{"formula": "CdHgBr2I2", "sg": "P-4m2", "xc": "PBE+D3", "mean electron mass [electron masses]": 0.26}
{"formula": "Zn2CdMgO4", "sg": "P1", "case": "ordering with P1 symmetry, 73% of pairs unlike", "xc": "PBE+D3(BJ)", "remark": "doubtful: it includes the strain energy of another functional's geometry", "energy relative to the Cm order [meV/atom]": -10.64}
{"formula": "ReScC2", "sg": "P63/mmc", "xc": "PBE", "density of states within about 0.2 eV of the Fermi level [states/eV per atom]": 0.053}
{"formula": "GaInS2", "sg": "R3m", "xc": "HSE06@PBE", "theoretical band gap [eV]": 1.71}
{"formula": "Li5NCl2", "sg": "R-3m", "case": "+0.75% uniaxial strain along [1-100]", "xc": "PBEsol", "static permittivity": 10.2}
{"formula": "Ag5FBr4", "sg": "I4/mmm", "case": "at p = 3 GPa", "xc": "r2SCAN", "volume [Å³ per atom]": 22.4}
{"formula": "SiO2", "sg": "Pna21", "case": "uniaxial strain ∥ [001]: +3.6%", "xc": "Tersoff (force field)", "volume [Å³ per atom]": 16.0, "experiment": "unstrained SiO2 (P3221): volume 12.55 Å³/atom (diffraction)"}
{"formula": "ZrSnO3", "sg": "Pm-3m", "xc": "PBE", "theoretical smallest direct gap [eV]": 1.777}
{"formula": "FeMnAs", "sg": "P4/nmm", "xc": "LAK", "net moment [μB per atom]": 0.00}
{"formula": "Heusler TiAlRu2", "sg": "Fm-3m", "xc": "PET-MAD-S 1.6 (machine-learned potential)", "remark": "without LO-TO splitting", "top optical phonon [cm⁻¹]": 315}
{"formula": "HgMgS2", "sg": "P-4m2", "xc": "PBEsol", "remark": "without LO-TO splitting", "top optical phonon [cm⁻¹]": 347}
{"formula": "Al2In2P3As", "sg": "Pm", "case": "constrained to the In2Al2P3Sb lattice", "xc": "PBEsol", "hole mass (harmonic mean over directions) [m_e]": 0.167, "shear modulus (Hill average) [GPa]": 35.60, "Young's modulus (Hill average) [GPa]": 87.89, "Poisson's ratio (Hill average)": 0.234, "longitudinal speed of sound in a polycrystal [km/s]": 5.217}
{"formula": "Mg2Zn2S3Se", "sg": "P3m1", "case": "+0.8% biaxial strain in the (10-10) plane", "xc": "BLYP+D3", "hole mass (harmonic mean over directions) [m_e]": 0.613, "energy relative to the unstrained cell [meV/atom]": 0.925, "mean in-plane stress, positive in tension [GPa]": 0.891}
{"formula": "Ni2ZrHfSi4", "sg": "Pm", "case": "+0.75% isotropic strain within the (001) plane", "xc": "PBEsol", "longest distance from Si to its first shell of neighbours [Å]": 2.915, "strain normal to the (001) plane [%]": -0.835}
{"formula": "Ni2PtCo2", "sg": "R3m", "case": "+3.6% isotropic strain within the (11-20) plane", "xc": "PBEsol", "strain normal to the (11-20) plane [%]": -1.936}
{"formula": "SnCoNa2O4", "sg": "C2/m", "xc": "PBEsol+U", "largest spin moment on one atom [μB]": 2.759}
{"formula": "PbHfSrBaO6", "sg": "F-43m", "case": "constrained to the BaSrHfTiO6 lattice", "xc": "PBE", "hole mass (harmonic mean over directions) [m_e]": 1.161}
{"formula": "HfTi2CrN4", "sg": "Pmmm", "case": "-1% isotropic strain within the (001) plane", "xc": "rVV10", "net moment [μB per atom]": 0.20}
{"formula": "TiSi2O6", "sg": "C222", "xc": "RPBE", "remark": "doubtful", "mean electron mass [electron masses]": 3.47}
{"formula": "AlTlO2", "sg": "Fd-3m", "xc": "r2SCAN", "theoretical smallest direct gap [eV]": 2.892}
{"formula": "InScYN3", "sg": "Imm2", "xc": "GW (G₀W₀@PBE)", "theoretical band gap [eV]": 2.02}
{"formula": "In2GaAlO6", "sg": "Cm", "case": "+0.5% biaxial strain in the (100) plane", "xc": "PBE", "energy relative to the unstrained cell [meV/atom]": 0.245, "mean in-plane stress, positive in tension [GPa]": 0.850}
{"formula": "Mg2SbBr", "sg": "P-6m2", "xc": "PET-OMat-S (machine-learned potential)", "remark": "without LO-TO splitting", "top optical phonon [cm⁻¹]": 232}
{"formula": "Mg2STe", "sg": "P3m1", "xc": "HSE06@PBE", "theoretical smallest direct gap [eV]": 2.315}
{"formula": "CoMoSi4", "sg": "R-3m", "case": "at p = 1.5 GPa", "xc": "r2SCAN", "volume [Å³ per atom]": 14.0}
{"formula": "SnCdO2", "sg": "P4mm", "xc": "PBE+D3(BJ)", "volume [Å³ per atom]": 17.0}
{"formula": "Au2Se3", "sg": "Fdd2", "xc": "PBE", "remark": "doubtful: it includes the strain energy of another functional's geometry", "energy of formation [eV per atom]": 0.00}
{"formula": "In2ZnSiO6", "sg": "R-3", "case": "+3% isotropic strain within the (0001) plane", "xc": "PBE", "strain normal to the (0001) plane [%]": -1.322}
{"formula": "MoWS2Se2", "sg": "Pm", "case": "-1% isotropic strain within the (001) plane", "xc": "HSE06", "theoretical smallest direct gap [eV]": 1.645, "experiment": "MoWS2Se2 (alloy, P63/mmc): optical gap 1.74 eV (nanostructure, UV-Vis absorbance)"}
{"formula": "CuPt-ordered AlGaAs2", "sg": "R3m", "xc": "GFN1-xTB (tight binding)", "remark": "without LO-TO splitting", "top optical phonon [cm⁻¹]": 322}
{"formula": "Li7Ag2N3", "sg": "R-3m", "xc": "LDA", "remark": "doubtful: the gap is so narrow that the bands may be inverted", "hole mass (harmonic mean over directions) [m_e]": 1.376}
{"formula": "orthorhombic SiSe2", "xc": "optB88-vdW", "bulk modulus [GPa]": 16}